Computed values

Within SevenNet-l3i5 (machine-learned potential), TaN [I41md] is found to have an average volume per atom of 10.9 Å3/atom. In the lab, TaN (P6/mmm) shows a volume of 11.31 Å³/atom (diffraction).

MgCd3Se4 [Cm] was studied in HSE06, where its calculated band gap Eg equals 2.00 eV.

Hf2Sn [P63/mmc] was studied in PBEsol (remark: doubtful), where its density of states N(E) averaged over approximately EF ± 0.2 eV equals 0.414 states/eV per atom.

Ag4Zn2Si2Se3S5 [P1] (uniaxially strained by +1.5% along [100]) was studied in HSE06, where its calculated lowest direct bandgap equals 2.615 eV.